First-principles data

| formula | symmetry | system | method | remark | theoretical band gap [eV] | expt. |
|---|---|---|---|---|---|---|
| CrVS4 | No. 65 | in the CrMnS4 lattice | GGA-PBE | - | 0.00 | - |
| ordered GaAs0.875P0.125 | No. 156 | (0001)-plane biaxial strain: -2.4%, cell clamped out of plane | HSE06@PBE | - | 1.55 | - |
| Bi3AsSe3 | No. 160 | in the Tl3AsSe3 lattice | PBE0@PBE | - | 1.44 | - |
| PbSnNF | - | sheet, +1.2% biaxial strain in its plane | WC | doubtful: it relaxed to a cell whose proportions differ from the given one's by over 8% | 0.00 | - |
| ordered W0.25Mo0.75Te2 | No. 25 | uniaxial [001] strain of +2% | rev-vdW-DF2 | - | 0.68 | - |
| GaBS2 | No. 187 | biaxially strained by -1.2% in the (0001) plane | HSE06@PBE | - | 2.00 | - |
| corundum-type V2O3 | - | uniaxial [0001] strain of -1.5% | GGA-PBE | - | 0.00 | unstrained V2O3 (C2/c): band gap 0.6 eV (at an unstated temperature) |
| Cd2ZnSe3 | No. 119 | (001)-plane biaxial strain: -3%, cell clamped out of plane | PBE0@PBE | - | 2.31 | unstrained Cd2ZnSe3 (alloy, P63mc): band gap 1.99 eV (295 K, photoluminescence) |
| w-BN | - | [11-20] axis strained by -2.4%, remaining dimensions unchanged | LDA (VWN) | - | 4.78 | unstrained BN (phase not stated): band gap 6.4 eV (300 K, indirect) |
| SnCdSe2 | - | 2D slab, uniaxially strained by +3% along a shortest lattice vector, transverse dimensions unchanged | r2SCAN+D3(BJ) | - | 1.50 | - |
| LiCaN | No. 62 | - | LDA | - | 1.54 | - |
| RuNbO4 | No. 65 | - | GGA-PBEsol | - | 0.00 | - |